DFT results

Q: What does PET-OMat-S (machine-learned potential) give for Ga$_5$Mn$_2$ (P4/mbm) (at a pressure of 3 GPa)?
A: The V/N is 14.5 A^3/atom.
Experimentally, Ga5Mn2 (P4/mbm) at ambient pressure has a volume of 15.19 Å³/atom (293 K, diffraction).

Task: estimate the DFT-LDA result for GaIn$_6$Sr$_2$ (P$\bar{3}$m1).
Answer: V/N 25.6 A^3/atom